{"compound": "RhPt5", "space_group": "C2/m", "method": "HSE06", "E_form [eV atom⁻¹]": -0.01}
{"compound": "C40 NbSi2", "method": "HSE06", "E_form [eV atom⁻¹]": -0.63, "experimental value": "formation enthalpy = -32.1 kcal/mol (298 K)"}
{"compound": "Sn5Se6", "space_group": "C2/m", "method": "r²SCAN", "E_form [eV atom⁻¹]": -0.40}
{"compound": "CuAu-type CuInSe2", "method": "r²SCAN", "E_form [eV atom⁻¹]": -0.56, "experimental value": "CuInSe2 (I-42d): formation enthalpy = -200 kJ/mol"}
{"compound": "MgZn5O6", "space_group": "P3m1", "method": "MACE-MPA-0+D3(BJ) (machine-learned potential)", "E_form [eV atom⁻¹]": -1.79}
{"compound": "Be2Zr", "space_group": "P6/mmm", "method": "PET-MAD-S 1.6 (machine-learned potential)", "E_form [eV atom⁻¹]": -0.20}
{"compound": "La3Y3Au4Zn2", "space_group": "I4/mmm", "method": "r²SCAN+SOC", "E_form [eV atom⁻¹]": -0.71}
{"compound": "NaAlSi", "space_group": "P63/mmc", "method": "PBEsol", "E_form [eV atom⁻¹]": 0.03}
{"compound": "CaMgPt2Al", "space_group": "I-4m2", "method": "r²SCAN", "E_form [eV atom⁻¹]": -0.97}
{"compound": "Ti4WRu3", "space_group": "I4/mmm", "method": "r²SCAN", "E_form [eV atom⁻¹]": -0.58}
{"compound": "CaMgSi", "space_group": "P4/nmm", "method": "vdW-DF3-opt1", "E_form [eV atom⁻¹]": -0.46}
{"compound": "AuCu3-type YPd3", "method": "PBEsol", "E_form [eV atom⁻¹]": -0.86, "experimental value": "formation enthalpy = -316 kJ/mol (give or take 0.067, by direct synthesis calorimetry)"}
{"compound": "Li3Rh6SiGe2", "space_group": "Immm", "method": "LDA", "E_form [eV atom⁻¹]": -0.74}
{"compound": "BaFe2SbAs", "space_group": "I4mm", "method": "LDA", "remark": "doubtful: it includes the strain energy of another functional's geometry", "E_form [eV atom⁻¹]": -0.45}
{"compound": "RuPt", "space_group": "I41/amd", "method": "PBEsol", "E_form [eV atom⁻¹]": 0.01}
{"compound": "CaCu2In", "space_group": "Fm-3m", "method": "LDA", "remark": "doubtful: it includes the strain energy of another functional's geometry", "E_form [eV atom⁻¹]": -0.13}